Computed values

crystal	symmetry	case	method	remark	cell volume per atom [A^3/atom]	observed
CsCuC2	P42/mmc	-	DFT (r2SCAN)	-	28.0	-
MoK₂OF₅	I4mm, tetragonal	-	BEEF-vdW	-	17.9	-
Ga₂O₃	R3m, rhombohedral	-	DFT (PBEsol)	-	10.3	Ga2O3 (C2/m): volume = 10.44 Å³/atom (273 K, diffraction)
NbTa₂Mg₃N₆	C2/m, monoclinic	-	DFT (r2SCAN)	-	10.4	-
VMoHf₂N₂	Pm, monoclinic	-	DFT (PBEsol)	-	12.9	-
BaSiN2	I-42d	-	DFT (r2SCAN)	-	14.4	BaSiN2 (Cmce): volume = 15.09 Å³/atom (150 K, diffraction)
ZnAgSr₂	Amm2, orthorhombic	-	DFT (r2SCAN)	-	31.7	-
Fe₃VZr₂	R3̄m, rhombohedral	16 GPa	MS-PBEl	doubtful	13.3	-
ReB2	R-3m	-	PET-OMAD-S (machine-learned potential)	-	8.8	ReB2 (P63/mmc): volume = 9.08 Å³/atom (diffraction)
YLiTeSe	R3m, rhombohedral	-	DFT (PBEsol)	-	24.8	-
ZnMgO₂	P6₃mc, hexagonal	9 GPa	rigid-ion Morse (force field)	-	11.2	-
Ni2Pt2Al	C2/m	-	DFT-LDA	-	12.6	-
Sn₂SeTe	Pmmn, orthorhombic	-	PET-OMat-S (machine-learned potential)	-	30.3	-
WAs₂	C2/m, monoclinic	-1% (001) biaxial strain	CHGNet 0.3.0 (machine-learned potential)	-	17.3	-
Sn₂ZrSe₄Te₂	P3m1, trigonal	+1.5% (0001) biaxial strain	r2SCAN+D3(BJ)	-	28.4	-
HfNb3Zn4	I4/mmm	-	vdW-DF-cx	-	15.9	-
PtRuSc₂	P4/mmm, tetragonal	+1% (100) biaxial strain	DFT (PBEsol)	-	16.7	-
AsPO₄	Cmcm, orthorhombic	-	DFT (r2SCAN)	-	13.3	AsPO4 (Pnma): volume = 12.71 Å³/atom (diffraction)
AuAgBaSiSe₄	C2, monoclinic	-	DFT (PBEsol)	-	25.8	-
SnCdPb₂Te₄	R3m, rhombohedral	-	OFR2	-	31.3	-
lithium niobite (NbLiO₂)	-	+2% uniaxial strain parallel to [112̄0]	PET-MAD-S 1.6+D3(BJ) (machine-learned potential)	-	9.5	unstrained NbLiO2 (P63/mmc): volume = 9.66 Å³/atom (diffraction)
Ga₃InN₂As₂	P3m1, trigonal	-	MS-PBEl	-	18.0	-
Pt6AgSb	Fm-3m	-	DFT (PBEsol)	-	15.8	-
BeInAlTeSe3	P1	at 3 GPa	DFT (r2SCAN)	-	24.4	-